First-principles data

* AlSb [F-43m]: r2SCAN+rVV10 atomic volume 29 Å³ per atom; vs experimental value: volume 28.86 Å³/atom (diffraction)
* Ce1 Pd2 Sn3 [Pbcm, orthorhombic]: DFT (r2SCAN) ρ 8.65 g/cm^3, energy relative to the most stable decomposition products -1 meV atom⁻¹, atomization energy per atom 4.35 eV/atom, total DOS at the Fermi energy 0.41 per eV per atom
* Y2MnFeO6 [P21/c]: HSEsol (remark: the magnetic order is undecided) net magnetization 0.1 μ_B/atom
* Ba2 Cr1 O5(310) [C2/m, monoclinic], spin-paired calculation: DFT (r2SCAN) γ_surf 0.4 J/m^2